According to MACE-MPA-0 (machine-learned potential), BaAl₂PbO₆ (space group R32, no. 155) has a volume of 12 Å³ per atom.

At the GGA-PBE level, ZrNbCN (space group P4/mmm, no. 123) (P4/mmm order with 33% unlike pairs) shows a volume of 12 Å³ per atom.

According to rSCAN, LiMnAs (space group P4/nmm, no. 129) (+1% biaxial strain in the (001) plane) has a volume of 18 Å³ per atom. When unstrained LiMnAs (P4/nmm) is measured, the volume is 18.72 Å³/atom (diffraction).

At the GGA-PBEsol level, InGaPSb (space group Cm, no. 8) (-0.8% uniaxial strain along [001]) shows a volume of 27 Å³ per atom.

According to GGA-PBEsol, InAl₂N₃ (space group Cc, no. 9) (+1.5% biaxial strain in the (010) plane) has a volume of 12 Å³ per atom.

According to GGA-PBEsol, Ni₃TeO₆ (nickel orthotellurate) (space group R3, no. 146) (+1% biaxial strain in the (0001) plane) has a volume of 10 Å³ per atom. Experiment gives unstrained Ni3TeO6 (R3) a volume of 10.37 Å³/atom (292 K, diffraction).

According to GGA-PBE, Ba₂SnTiO₆ (space group P4/mmm, no. 123) (at 4 GPa) has a volume of 14 Å³ per atom.

According to GGA-PBE, Sn₃CGe₂ (space group I4̄m2, no. 119) (+2.25% biaxial strain in the (001) plane) has a volume of 26 Å³ per atom.

According to PBE+D3(BJ), TaMoS2Se2 (space group P-6m2) (-3% biaxial strain in the (0001) plane) has a volume of 18 Å³ per atom.

According to GGA-PBEsol, Sn₃Ge₂SiN₈ (space group C2/m, no. 12) (+1% uniaxial strain along [001]) has a volume of 11 Å³ per atom.

At the GGA-PBEsol level, ZrMoO5 (space group I4mm) (at 12 GPa) shows a volume of 15 Å³ per atom.

According to rigid-ion Morse (force field), ZnSiO₃ (zinc metasilicate) (space group R32, no. 155) (+3% uniaxial strain along [11-20]) has a volume of 9 Å³ per atom. Measurements on unstrained ZnSiO3 (C2/c) find a volume of 11.05 Å³/atom (diffraction).

At the GGA-PBE level, rock-salt NbC (space group Fm-3m) (+0.8% biaxial strain in the (001) plane) shows a volume of 11 Å³ per atom. Experiment gives unstrained NbC (Fm-3m) a volume of 11.16 Å³/atom (diffraction).

At the GGA-PBE level, Ti₃Hf₂Zr₃Si₈ (space group Pmm2, no. 25) shows a volume of 17 Å³ per atom.

According to GGA-PBE, GeZrO₃ (space group Pm3̄m, no. 221) has a volume of 14 Å³ per atom.

According to PET-MAD-S 1.6 (machine-learned potential), SiC (silicon carbide) (space group Pm, no. 6) has a volume of 10 Å³ per atom. As measured, SiC (R3m) has a volume of 10.35 Å³/atom (diffraction).

According to DFT-LDA, thenardite (sodium sulfate) (space group Fddd, no. 70) (+3% uniaxial strain along [100]) has a volume of 12 Å³ per atom. When unstrained Na2SO4 (Fddd) is measured, the volume is 12.67 Å³/atom (diffraction).

At the GGA-PBE level, V6Pd7Zn8Al8 (space group Fm-3m) shows a volume of 15 Å³ per atom.

At the GGA-PBE level, Hf2ZrAl (space group Pmm2) (-0.8% biaxial strain in the (010) plane) shows a volume of 21 Å³ per atom.

According to PET-MAD-S 1.6 (machine-learned potential), GaAlO₃ (space group Cm, no. 8) (+1% uniaxial strain along [001]) has a volume of 10 Å³ per atom.

According to GGA-PBEsol, thortveitite-type In2Ge2O7 (space group C2/m) (-1.2% uniaxial strain along [001]) has a volume of 13 Å³ per atom. When unstrained In2Ge2O7 (C2/m) is measured, the volume is 12.54 Å³/atom (diffraction).

According to r2SCAN meta-GGA, YSc₄GaN₆ (space group Cm, no. 8) (+1% biaxial strain in the (100) plane) has a volume of 12 Å³ per atom.

At the GGA-PBEsol level, AlBNSb (space group Pmm2) shows a volume of 14 Å³ per atom.

According to PET-OMat-S (machine-learned potential), GaAl₂N₂As (space group Imm2, no. 44) has a volume of 14 Å³ per atom.